{"formula": "YSc2AlN4", "sg": "R-3m", "case": "at 3 GPa", "xc": "PET-OMat-S (machine-learned potential)", "cell volume per atom [A^3/atom]": 11.4}
{"formula": "TiMnAu4", "sg": "C2/m", "xc": "PBEsol", "cell volume per atom [A^3/atom]": 16.3}
{"formula": "Hf3ZrAu4Al4", "sg": "Imm2", "xc": "r²SCAN+D3(BJ)", "cell volume per atom [A^3/atom]": 17.8}
{"formula": "WGe2 (tungsten digermanide)", "sg": "I4/mmm", "case": "+1.5% uniaxial strain along [100]", "xc": "optB88-vdW", "cell volume per atom [A^3/atom]": 15.7}
{"formula": "TiW2C2", "sg": "Immm", "xc": "HSE06", "cell volume per atom [A^3/atom]": 11.6}
{"formula": "SnGeSSe", "sg": "Pmmn", "case": "at 1.5 GPa", "xc": "BEEF-vdW", "cell volume per atom [A^3/atom]": 24.6}
{"formula": "K2Pb2S3", "sg": "C2/m", "xc": "PET-MAD-S 1.6+D3(BJ) (machine-learned potential)", "cell volume per atom [A^3/atom]": 31.0}
{"formula": "Au2MgZn", "sg": "P4/mmm", "xc": "MACE-MPA-0 (machine-learned potential)", "cell volume per atom [A^3/atom]": 17.0}
{"formula": "Sr2BiNbO6", "sg": "C2/m", "xc": "PBEsol", "cell volume per atom [A^3/atom]": 14.6}
{"formula": "GeSb2Te4 (GST124)", "sg": "R3m", "xc": "LDA", "cell volume per atom [A^3/atom]": 30.3}
{"formula": "CoAuAgIn2", "sg": "P3m1", "xc": "MACE-MPA-0 (machine-learned potential)", "cell volume per atom [A^3/atom]": 19.8}
{"formula": "YZnNS", "sg": "R-3m", "xc": "rVV10", "cell volume per atom [A^3/atom]": 18.1}
{"formula": "half-Heusler TiPtGe", "sg": "F-43m", "case": "at 12 GPa", "xc": "r2SCAN", "cell volume per atom [A^3/atom]": 16.5}
{"formula": "antiperovskite Ti3InN", "case": "-2% biaxial strain in the (001) plane", "xc": "vdW-DF3-opt1", "cell volume per atom [A^3/atom]": 14.3}
{"formula": "LuAlO3 (LuAP)", "sg": "Pmc21", "xc": "r²SCAN+rVV10", "cell volume per atom [A^3/atom]": 10.6}
{"formula": "orthorhombic tungsten diphosphide", "case": "+1% biaxial strain in the (001) plane", "xc": "PET-OMAD-S (machine-learned potential)", "cell volume per atom [A^3/atom]": 14.7, "measured": "unstrained WP2 (Cmc21): volume = 14.64 Å³/atom (diffraction)"}
{"formula": "YScPdAg", "sg": "Amm2", "xc": "r2SCAN", "cell volume per atom [A^3/atom]": 21.5}
{"formula": "tI16-B2CO", "case": "at 10 GPa", "xc": "PBEsol", "cell volume per atom [A^3/atom]": 6.2}
{"formula": "Fr2RbH3", "sg": "I4/mmm", "xc": "r²SCAN+D3(BJ)-ATM", "cell volume per atom [A^3/atom]": 31.3}
{"formula": "Rb2NaP", "sg": "P63/mmc", "case": "-1.5% biaxial strain in the (0001) plane", "xc": "rSCAN", "cell volume per atom [A^3/atom]": 33.3}
{"formula": "CaHOBr", "sg": "P63mc", "xc": "vdW-DF2", "cell volume per atom [A^3/atom]": 18.5}
{"formula": "ordered CdS0.25Te0.75", "sg": "R3m", "xc": "r2SCAN", "cell volume per atom [A^3/atom]": 32.6}
{"formula": "chalcopyrite zinc tin arsenide", "xc": "PBEsol", "cell volume per atom [A^3/atom]": 25.0, "measured": "volume = 25.04 Å³/atom (diffraction)"}
{"formula": "TiIrRuGe", "sg": "I-4m2", "xc": "HSE06", "cell volume per atom [A^3/atom]": 14.0}
{"formula": "Sc2Se3 (scandium(III) selenide)", "sg": "Pnma", "xc": "LDA", "cell volume per atom [A^3/atom]": 19.8}
{"formula": "Nb3C2", "sg": "P4/mbm", "xc": "MACE-MPA-0 (machine-learned potential)", "cell volume per atom [A^3/atom]": 12.3}
{"formula": "NaAgTe", "sg": "P63/mmc", "xc": "r2SCAN", "cell volume per atom [A^3/atom]": 26.3}
{"formula": "delafossite PdCoO2", "xc": "CHGNet 0.3.0 (machine-learned potential)", "cell volume per atom [A^3/atom]": 10.8}
{"formula": "FeCuC5N6O", "sg": "I4mm", "xc": "r²SCAN+rVV10", "cell volume per atom [A^3/atom]": 19.3}
{"formula": "MgCdPd3Si", "sg": "R3m", "xc": "mBEEF", "cell volume per atom [A^3/atom]": 15.9}
{"formula": "Sc2RuIn", "sg": "P4/mmm", "case": "at 4.5 GPa", "xc": "HSE06", "cell volume per atom [A^3/atom]": 18.5, "measured": "Sc2RuIn (P4/mmm) at ambient pressure: volume = 19.23 Å³/atom (293 K, diffraction)"}
{"formula": "MgCdZn2S4", "sg": "P-42m", "case": "-2% biaxial strain in the (001) plane", "xc": "HSE06", "cell volume per atom [A^3/atom]": 21.6}